formula; symmetry; system; method; calculated band gap [eV]; measured
orthorhombic GaAl2N3; Cmc2_1; -; PBEsol; 3.4; GaAl2N3 (alloy, P63mc): band gap 4.87 eV (film, optical transmittance and reflectance)
trigonal lithium thiogallate; P-3m1; (10-10) surface plane, 12.2 Å thick layer; PW91; 1.4; bulk LiGaS2 (orthorhombic Pna21): band gap 4.15 eV (single crystal, optical absorption)
beta-brass (CuZn); Pm-3m; (110) surface plane, 10.3 Å thick layer; PBE+D3; 0.0; bulk CuZn (Pm-3m): band gap 0 eV (metallic, no gap)
w-boron nitride; -; (11-20) surface plane, 5.1 Å thick layer; HSE06; 5.4; bulk BN (hexagonal, P63/mmc): band gap 6.4 eV (approximate)
monoclinic Na2Zn2S3; P2_1/c; -; PBE; 2.2; Na2Zn2S3 (C2/c): band gap 3.6 eV (powder, diffuse reflectance)
Hg3Cd2SeTe4; Cm; -; PBE; 0.0; -
monoclinic ordered W0.6Mo0.4Si2; C2/m; (001) surface plane, 14.8 Å thick layer; PBE; 0.0; -
orthorhombic CdZn3S2Se2; Cmm2; -; PBEsol; 1.2; -